PET-OMat-S (machine-learned potential) run on Mg2Pb2TeSe3 (R3m) finished: volume = 35.3 Å³ per atom
DFT-PBEsol run on Cu2O (Pn-3m), +6.75% shear strain between [001] and [110] finished: lowest optical phonon at the zone centre (negative if imaginary) = 59.00 cm⁻¹
DFT (LDA) run on monoclinic Al2Ga3BN6 (Cm), P = 2 GPa finished: hole mass (harmonic mean over directions) = 0.785 m_e
PET-OMAD-S (machine-learned potential) run on L12 AuCu3 (Pm-3m) finished: volume = 12.8 Å³ per atom [expt.: volume = 13.08 Å³/atom (diffraction)]
DFT-PBEsol run on Mn2ZrTiO6 (R3), +0.5% uniaxial strain along [1-100] finished: lattice constant c = 14.12 Å, density = 5.108 g/cm³, mean distance to the nearest neighbour = 1.984 Å, shortest distance from Mn to its first shell of neighbours = 2.046 Å, longest distance from Mn to its first shell of neighbours = 2.293 Å, mean transverse strain = -0.179 %
optB86b-vdW run on orthorhombic SnO2 (Fddd) finished: volume = 23.0 Å³ per atom [expt.: SnO2 (P42/mnm): volume = 11.97 Å³/atom (diffraction)]
DFT-PBEsol run on MoSeTe, sheet finished: lowest optical phonon at the zone centre (negative if imaginary) = 137.6 cm⁻¹
DFT-r2SCAN run on Ni3AlC (Pm-3m) finished: volume = 10.5 Å³ per atom
DFT-PBEsol run on MgSiO3 ilmenite, +2% uniaxial deformation along [0001] finished: lowest optical phonon at the zone centre (negative if imaginary) = 264.7 cm⁻¹
DFT-r2SCAN run on tetragonal AlIn2Sb3 (I-4m2) finished: lattice constant a = 4.546 Å, lattice constant c = 19.27 Å, density = 5.184 g/cm³, mean distance to the nearest neighbour = 2.763 Å, shortest distance from Al to its first shell of neighbours = 2.706 Å, longest distance from Al to its first shell of neighbours = 2.706 Å
DFT-PBEsol run on tetragonal NbAlO4 (P-4m2), in the unit cell of ScNbO4 finished: calculated band gap = 1.83 eV
rev-vdW-DF2 run on LuSBr (Pmmn) finished: energy of formation = -2.16 eV per atom
PBE+D3(BJ) run on monoclinic H4MgZnO4 (C2/m) finished: lattice constant a = 10.69 Å, lattice constant b = 3.185 Å, lattice constant c = 5.520 Å, density = 3.249 g/cm³, mean distance to the nearest neighbour = 1.197 Å, β of the conventional cell = 120.9 °
DFT-PBEsol run on ScGaAl6N8 (C2/m), +0.75% biaxial strain in the (100) plane finished: lattice constant a = 9.187 Å, lattice constant b = 4.209 Å, lattice constant c = 8.292 Å, density = 4.511 g/cm³, mean distance to the nearest neighbour = 2.012 Å, shortest distance from Ga to its first shell of neighbours = 2.008 Å
GFN1-xTB (tight binding) run on InGaN2 (R3m) finished: volume = 14.9 Å³ per atom
GW (G0W0@PBE) run on cubic TaYCaBaO6 (F-43m) finished: calculated smallest direct gap = 4.917 eV
DFT-PBE run on hexagonal Al3CoY4Tb6 (P63/mmc) finished: lattice constant a = 9.515 Å, lattice constant c = 9.654 Å
PBE+D3(BJ) run on rhombohedral InBNAs (R3m), in the unit cell of InBNP finished: calculated band gap = 0.00 eV
PET-OMat-S (machine-learned potential) run on zincblende CdTe finished: bulk modulus = 34 GPa [expt.: bulk modulus = 42.1 GPa]
PBE+D3(BJ) run on trigonal Sc2S2Se (P-3m1) finished: energy of formation = -1.53 eV per atom
DFT-PBEsol run on rhombohedral ZrHf4N5 (R-3m), -1.5% equibiaxial strain in (0001) finished: volume = 11.2 Å³ per atom
GW (G0W0@PBEsol) run on tetragonal HfZrO4 (P-4m2), -2% equibiaxial strain in (001) finished: calculated band gap = 6.01 eV
PET-OMat-S+D3(BJ) (machine-learned potential) run on rhombohedral Al2AsSb (R3m) finished: shear modulus (Hill average) = 31.61 GPa, Young's modulus (Hill average) = 80.88 GPa, elastic constant C11 = 107.8 GPa, elastic constant C12 = 38.74 GPa, elastic constant C13 = 34.18 GPa, elastic constant C33 = 120.4 GPa
DFT-r2SCAN run on geikielite (TiMgO3) finished: calculated band gap = 4.21 eV [expt.: band gap = 3.7 eV (298 K)]
vdW-DF-cx run on orthorhombic AgPtMo2 (Pmm2) finished: density of states within about 0.2 eV of the Fermi level = 0.569 states/eV per atom
DFT (LDA) run on monoclinic NiPt5Ge2Si2 (Cm), -2% equibiaxial strain in (001) finished: lattice constant a = 11.69 Å, lattice constant b = 3.261 Å, lattice constant c = 7.502 Å, density = 14.35 g/cm³, mean distance to the nearest neighbour = 2.420 Å, shortest distance from Ni to its first shell of neighbours = 2.364 Å
DFT-r2SCAN run on tetragonal AgTe2Se (I4/mmm), -4.5% uniaxial deformation along [001] finished: volume = 25.5 Å³ per atom
PBE+U run on cubic Mn3Cr4YO12 (Im-3) finished: volume = 10.5 Å³ per atom
DFT-r2SCAN run on monoclinic TiGeSi4N8 (Pm) finished: mean electron mass = 1.43 electron masses
SevenNet-0 (machine-learned potential) run on Hf2ZrGeO8 (C2/m) (remark: doubtful: it relaxed to a cell whose proportions differ from the given one's by over 8%) finished: volume = 11.1 Å³ per atom
MACE-MPA-0 (machine-learned potential) run on tetragonal Co6MoTa (P4/mmm), +1.5% equibiaxial strain in (001) finished: energy relative to the unstrained cell = 5.753 meV/atom, mean in-plane stress, positive in tension = 4.924 GPa
revPBE run on cubic YNaCs2Cl6 (Fm-3m), P = 0.5 GPa (remark: doubtful) finished: hole mass (harmonic mean over directions) = 1.819 m_e